Crystal; Symmetry; Case; Functional; Remark; Highest zone-center phonon [cm-1]; expt.
HfWN2; P-6m2, no. 187; -; PBE; without LO-TO splitting; 574; -
stannite Cu2HgGeS4; I-42m; -; SevenNet-0+D3(BJ) (machine-learned potential); without LO-TO splitting; 355; -
PtNi3GeSi3; Pm, no. 6; -; PET-OMat-S (machine-learned potential); without LO-TO splitting; 384; -
PtCu3; Pm-3m, no. 221; -; PET-OMAD-S (machine-learned potential); without LO-TO splitting; 234; -
ordered InAs0.5Sb0.5; P-4m2, no. 115; at 3 GPa; PBE; without LO-TO splitting; 205; -
cubic barium titanate; -; uniaxial strain ∥ [110]: -2.4%; SevenNet-l3i5 (machine-learned potential); without LO-TO splitting; 479; unstrained BaTiO3 (P4mm): highest zone-centre phonon = 515 cm⁻¹ (single crystal, Raman)
CoCu5; P4/mmm; -; MACE-MPA-0 (machine-learned potential); without LO-TO splitting; 231; -
ordered Sn0.25Si0.75; P-3m1, no. 164; -0.5% biaxial strain parallel to (10-10); PBEsol; without LO-TO splitting; 472; -